Calculated properties

Formula  Symmetry  System  lab value  Theory  Remark  Result
Mn2InAl  P4/mmm  on the lattice of Mn2InGa  -  WC  -  electronic DOS in a window of about ±0.2 eV centered on the Fermi energy 0.420 states/eV per atom; average v_F 4.316 10⁵ m/s; spin polarisation near the Fermi level -20.29 %; largest single-site spin moment (m_max) 2.410 μ_B
GaKSi  #194  -  -  r²SCAN+D3(BJ)  -  heat of formation -0.2 eV atom⁻¹
Cu2NiRh  #225  -  -  PET-OMat-S (machine-learned potential)  -  C11 165.0 GPa; C12 177.3 GPa; C44 101.6 GPa
VHf3Si4  #47  -  -  PBEsol+DMFT  -  largest paramagnetic-state d-shell local moment at long times 0.287 μ_B; max. d-shell μ_inst 1.836 μ_B; quasiparticle mass renormalisation 1.127
ZrIr2Pt  P4/mmm  -  -  r²SCAN+rVV10  -  heat of formation -0.9 eV atom⁻¹
CsK3H4  I4/mmm  +2.4% biaxial strain in the (001) plane  -  PET-OMat-S+D3(BJ) (machine-learned potential)  -  volume per atom 26 Å3/atom
Cd2AsI  #122  at 1 GPa  -  r²SCAN  without LO-TO splitting  highest Γ-point phonon frequency 253 cm-1
SnHf2S4Se2  #156  -  -  SevenNet-l3i5+D3(BJ) (machine-learned potential)  -  lowest zone-center optical phonon frequency (negative if imaginary) 21.51 cm-1
Y3Ru2Ni  P4/mmm  -  -  HSE  doubtful: it includes the strain energy of another functional's geometry  heat of formation -0.5 eV atom⁻¹
ReZrSeTe3  #156  -  -  HSE  -  electronic DOS in a window of about ±0.2 eV centered on the Fermi energy 0.386 states/eV per atom
PbTl2HgCl4  #12  -2% biaxial strain in the (100) plane  -  r²SCAN  -  lowest zone-center optical phonon frequency (negative if imaginary) 21.51 cm-1; average ε_∞ 4.679; orientationally averaged refractive index in the long-wavelength limit 2.163
L12 Rh3Nb  -  -3% biaxial strain in the (110) plane  -  PET-OMat-S (machine-learned potential)  -  ΔE vs. the undeformed cell 44.22 meV per atom; ⟨σ_∥⟩ (tension positive) -16.59 GPa
ZrTiPd  I4mm  -  -  PET-OMat-S (machine-learned potential)  without LO-TO splitting  highest Γ-point phonon frequency 249 cm-1
InNi2Pd  #123  -  -  HSE  doubtful: it relaxed to a cell whose proportions differ from the given one's by over 8%  volume per atom 15 Å3/atom
Ni3Cd2Si  #166  on the lattice of Mg2Ni3Si  -  HSE  -  electronic DOS in a window of about ±0.2 eV centered on the Fermi energy 0.207 states/eV per atom
In2CaO4  #11  -  In2CaO4 (orthorhombic, Pnma): band gap 3.88 eV (powder, diffuse reflectance)  M05  -  calculated lowest direct band-gap energy E_dir 4.588 eV